Q: What does r2SCAN meta-GGA give for Na2RuO4 in Fd-3m?
A: The mean atomic volume is 13 Å^3/atom.
In the lab, Na2RuO4 (P21/c) shows a volume of 12.79 Å³/atom (diffraction).

Q: What does r2SCAN+rVV10 give for Cs$_2$CaMgCl$_6$ (cesium calcium magnesium chloride) in Fm$\bar{3}$m?
A: The mean atomic volume is 28 Å^3/atom.

Q: What does DFT (PBEsol) give for BiPa$_4$Te$_3$ (bismuth protactinium telluride) in Im$\bar{3}$m?
A: The mean atomic volume is 25 Å^3/atom.

Task: estimate the DFT (PBE) result for LaFeSi (lanthanum iron silicide) in P4/nmm.
Answer: mean atomic volume 20 Å^3/atom

Task: estimate the r2SCAN meta-GGA result for intermetallic Re$_5$Os$_3$Pd$_4$ in R3m.
Answer: mean atomic volume 15 Å^3/atom

Q: What does DFT (PBEsol) give for BeV$_2$O$_6$ (beryllium vanadium oxide) in I4/mmm?
A: The mean atomic volume is 23 Å^3/atom.

Task: estimate the r2SCAN+rVV10 result for Ag$_2$PdBr$_4$ (silver palladium bromide) in P2$_1$/c.
Answer: mean atomic volume 25 Å^3/atom

Task: estimate the r2SCAN+rVV10 result for NiMn2VO6 in R3.
Answer: mean atomic volume 10 Å^3/atom

Q: What does DFT (PBE) give for La$_2$CrO$_6$ (lanthanum chromium oxide) in C2/c?
A: The mean atomic volume is 15 Å^3/atom.
Experiment gives it a volume of 14.26 Å³/atom (diffraction).

Q: What does HSE06 hybrid DFT give for magnesium thioaluminate (MgAl$_2$S$_4$) in I$\bar{4}$?
A: The mean atomic volume is 22 Å^3/atom.
In experiments on MgAl2S4 (Pnma), the volume is 19.10 Å³/atom (diffraction).

Q: What does r2SCAN meta-GGA give for MnVO$_3$-I?
A: The mean atomic volume is 10 Å^3/atom.

Q: What does HSE06 hybrid DFT give for chalcopyrite copper aluminum ditelluride?
A: The mean atomic volume is 28 Å^3/atom.

Q: What does DFT (PBEsol) give for Nb$_6$O$_{13}$ (niobium oxide) in C2/m?
A: The mean atomic volume is 13 Å^3/atom.

Q: What does DFT (PBE) give for neodymium oxychloride (NdOCl) in P4/nmm?
A: The mean atomic volume is 19 Å^3/atom.
Experiment gives it a volume of 18.25 Å³/atom (diffraction).

Task: estimate the r2SCAN+rVV10 result for LuI$_2$ (lutetium iodide) in P$\bar{3}$m1.
Answer: mean atomic volume 34 Å^3/atom

Q: What does r2SCAN meta-GGA give for HgTaS2 in P63/mmc?
A: The mean atomic volume is 23 Å^3/atom.